Task: estimate the PET-OMat-S (machine-learned potential) result for a sheet of CaCdCl4 (+3% uniaxial strain in its plane, at right angles to a shortest lattice vector, other dimensions held).
Answer: energy relative to the unstrained structure 2.970 meV per atom and σ_2D (uniaxial, tensile positive) 0.674 N/m

Task: estimate the DFT-PBE result for ZrNbF₆ [Fm-3m, #225] (+1.5% biaxial strain in the (001) plane).
Answer: volume 18.7 Å^3/atom

Task: estimate the SCAN result for Ni2PI [Pmn21].
Answer: mean density of states in a window of roughly ±0.2 eV centred on E_F 0.542 states/eV per atom

Task: estimate the DFT-PBE result for Ti₃Mo [Fm-3m, #225] (remark: without LO-TO splitting).
Answer: maximum zone-center phonon frequency (no LO-TO splitting) 240 cm^-1

Q: What does DFT-r2SCAN give for Ge₃C [P2/m, #10]?
A: The volume is 17.6 Å^3/atom.

In experiments on BaSi (Cmcm) at ambient pressure, the volume is 30.97 Å³/atom (diffraction).
Q: What does DFT-r2SCAN give for BaSi [Cmcm, #63] (at 1.5 GPa)?
A: The volume is 30.7 Å^3/atom.

Task: estimate the DFT-PBE result for Au₂HfS₃ [Cc, #9].
Answer: mean distance between the hafnium site and the 4 closest atoms 2.430 Å

Q: What does SevenNet-l3i5 (machine-learned potential) give for IrCo [R-3m] (remark: not the ground state)?
A: The volume is 12.7 Å^3/atom.

Task: estimate the HSE06@PBE result for HgZnS2 [P3m1] (at 2 GPa).
Answer: computed bandgap energy 1.52 eV

Task: estimate the DFT-PBEsol result for YAl2N3 [C2/c].
Answer: volume 10.6 Å^3/atom

Task: estimate the DFT-PBEsol result for BaPbZr₂O₆ [P4/mmm, #123].
Answer: bulk modulus B 167 GPa

Task: estimate the vdW-DF2 result for Mo₄S₅Se₃ [Cm, #8].
Answer: volume 21.6 Å^3/atom